compound & space group & case & functional & result & expt. \\
\hline
IrPSe & P213 & - & r²SCAN & hole mass (harmonic mean over directions) 0.482 m_e & - \\
BeCd4Te5 & I-4 & - & mBJ & mean electron mass 0.16 m_e & - \\
Pd8NiPt & Cmmm & - & PBEsol & bulk modulus 212 GPa & - \\
Y$_3$Zn$_2$CdIn$_6$ & C2/m, No. 12 & [010] axis strained uniaxially by -1% & r²SCAN & lattice constant a 11.08 Å; lattice constant b 6.328 Å; lattice constant c 7.794 Å; density 7.285 g/cm³; mean distance to the nearest neighbour 3.149 Å; shortest distance from Y to its first shell of neighbours 3.153 Å & - \\
ScZn$_2$Ge & P4/mmm, No. 123 & - & LDA (VWN) & density of states within about 0.2 eV of the Fermi level 0.288 states/eV per atom; mean Fermi velocity 8.432 10⁵ m/s & - \\
epsilon-indium monoselenide & P$\bar{6}$m2, No. 187 & - & HSE06+D3 & calculated band gap 1.2 eV & band gap 1.31 eV (4 K, near-band-edge photoluminescence peak) \\
YZn$_2$Ge & P4/mmm, No. 123 & - & PBEsol & elastic constant C13 43.68 GPa; elastic constant C33 125.3 GPa; elastic constant C44 55.07 GPa; Poisson's ratio (Hill average) 0.228; longitudinal speed of sound in a polycrystal 4.764 km/s; transverse speed of sound in a polycrystal 2.827 km/s & - \\
cadmium silicon phosphide chalcopyrite & - & (100) in-plane biaxial strain of +2%, no out-of-plane cell relaxation & r²SCAN & energy relative to the unstrained cell 9.372 meV/atom; mean in-plane stress, positive in tension 3.389 GPa & - \\